DFT results

| Compound | Space group | System | Functional | Remark | Result | experimental value |
|---|---|---|---|---|---|---|
| scandium borate (ScBO$_{3}$) | R32, rhombohedral | - | DFT-PBE | - | formation energy from the elements -2.95 eV/atom | - |
| CsCu3TiS4 | C222 | - | r2SCAN+rVV10 | - | ρ$_{calc}$ 4.52 g cm⁻³; ΔE vs. competing phases 13 meV/atom; cohesive energy (E$_{coh}$) 4.36 eV/atom | - |
| LiSmSe2 | R-3m | - | r2SCAN+rVV10 | - | formation energy from the elements -1.94 eV/atom | - |
| thallium tantalum selenide (Tl$_{3}$TaSe$_{4}$) | I$\bar{4}$3m, cubic | - | DFT-r2SCAN | - | ρ$_{calc}$ 7.27 g cm⁻³; ΔE vs. competing phases -61 meV/atom; cohesive energy (E$_{coh}$) 3.75 eV/atom | - |
| TbOs$_{2}$Si$_{2}$ | I4/mmm, tetragonal | - | DFT-PBE | - | ρ$_{calc}$ 11.69 g cm⁻³; ΔE vs. competing phases -93 meV/atom; total DOS at the Fermi energy 0.55 per eV per atom | - |
| TmPaO4 | P4/mmm | - | DFT-r2SCAN | 4f moments left out | magnetic moment per atom 0.00 μ_B/atom | - |
| Li$_{2}$RhH$_{3}$ | Cmmm, orthorhombic | - | DFT-r2SCAN | - | cell volume per atom 8.1 Å³/atom | - |
| CaRuSiO5 | C2/c | - | DFT-r2SCAN | - | ρ$_{calc}$ 4.47 g cm⁻³; cohesive energy (E$_{coh}$) 5.87 eV/atom | - |
| YPd$_{3}$Si$_{2}$ | Imma, orthorhombic | - | DFT-r2SCAN | - | formation energy from the elements -0.83 eV/atom | - |
| BaV$_{3}$S$_{6}$ | P$\bar{1}$, triclinic | - | DFT-r2SCAN | - | maximum atomic magnetic moment μ$_{max}$ 1.51 μ_B; saturation magnetization 0.25 T; E(lowest non-FM order) − E(FM) 3 meV per magnetic atom | - |
| strontium hexafluorotitanate (SrTiF$_{6}$) | Fm$\bar{3}$m, cubic | element: K | derived from the filling of voids (a learned potential's choice of filling) | - | K insertion capacity 93 mAh/g | - |
| Cs8Co5O14 | P321 | - | r2SCAN+U | - | cell volume per atom 26.6 Å³/atom | - |
| Li$_{3}$HoBr$_{6}$ | C2/m, monoclinic | - | r2SCAN+rVV10 | - | modulus of rigidity 13 GPa; E 33 GPa | - |
| LiTlMgTe$_{2}$ | I$\bar{4}$m2, tetragonal | - | DFT-r2SCAN | - | magnetic moment per atom 0.00 μ_B/atom | - |
| MnGeO$_{4}$ | P2$_{1}$/c, monoclinic | - | derived from a Pourbaix diagram (r2SCAN+U, with tabulated energies of ions and oxides) | - | max. ΔG$_{pbx}$ per Mn atom (pH 0, 1.23 to 1.8 V) 0.74 eV | - |
| BeSiO$_{3}$ | Aem2, orthorhombic | - | DD-RSH-CAM | - | calculated lowest direct band-to-band transition energy minus band gap in DD-RSH-CAM 0.19 eV | - |
| La2Ru2Br | P-6m2 | - | r2SCAN+rVV10 | the magnetic order is undecided | magnetic moment per atom 0.26 μ_B/atom | - |
| RaMgAcTaO$_{6}$ | P2$_{1}$/m, monoclinic | - | DFT-r2SCAN | - | formation energy from the elements -3.36 eV/atom | - |
| ordered Hf$_{1.5}$Ti$_{0.5}$Ni | Fd$\bar{3}$m, cubic | - | DFT-r2SCAN | - | cell volume per atom 17.0 Å³/atom | - |
| Cs$_{3}$Ca$_{2}$Br$_{4}$Cl$_{3}$ | I4/mmm, tetragonal | - | DFT-r2SCAN | - | ρ$_{calc}$ 3.31 g cm⁻³; ΔE vs. competing phases 34 meV/atom; cohesive energy (E$_{coh}$) 3.63 eV/atom | - |
| Pb$_{2}$V$_{3}$O$_{9}$ | P1, triclinic | - | r2SCAN+U | - | cell volume per atom 13.6 Å³/atom | volume = 13.55 Å³/atom (293 K, diffraction) |
| Li$_{3}$Zr$_{4}$As$_{5}$ | P$\bar{3}$m1, trigonal | - | DFT-r2SCAN | - | modulus of rigidity 63 GPa; E 155 GPa | - |
| OsRhSb$_{5}$Se | P1, triclinic | - | r2SCAN+rVV10 | - | cell volume per atom 24.2 Å³/atom | - |
| Tl$_{2}$NiCoCl$_{6}$ | Pmc2$_{1}$, orthorhombic | - | r2SCAN+U+rVV10 | - | maximum atomic magnetic moment μ$_{max}$ 2.65 μ_B; saturation magnetization 0.00 T; E(lowest non-FM order) − E(FM) -8 meV per magnetic atom | - |
| ZnTa2O6 | P42/mnm | - | the Wannier-Mott model (on r2SCAN's masses and permittivity) | - | E$_{b}$ (Wannier-Mott) 0.433 eV; Wannier-Mott exciton radius 3.3 angstrom | - |
| SrCuIO$_{6}$ | P2/m, monoclinic | - | DFT-r2SCAN | - | maximum atomic magnetic moment μ$_{max}$ 0.96 μ_B; saturation magnetization 0.00 T; E(lowest non-FM order) − E(FM) -52 meV per magnetic atom | - |
| As$_{8}$S$_{14}$ | P$\bar{1}$, triclinic | - | r2SCAN+D4 | - | cell volume per atom 28.2 Å³/atom | - |
| Ba2MgUO6 | Fm-3m, no. 225 | - | r2SCAN+U | - | magnetic moment per atom 0.00 μ_B/atom | - |
| Na$_{2}$NiPdF$_{6}$ | P2$_{1}$/c, monoclinic | - | r2SCAN+U | - | cell volume per atom 12.2 Å³/atom | - |
| CrIr$_{2}$O$_{6}$ | P4$_{2}$/mnm, tetragonal | - | r2SCAN+U | - | cell volume per atom 10.4 Å³/atom | - |
| Li$_{2}$CuSb | F$\bar{4}$3m, cubic | - | HSEsol | - | calculated E$_{g}$^dir 1.92 eV; ρ$_{calc}$ 5.40 g cm⁻³; ΔE vs. competing phases -8 meV/atom | - |
| TaNiB | Pnma, orthorhombic | - | DFT-PBE | - | modulus of rigidity 171.3 GPa; E 425 GPa | - |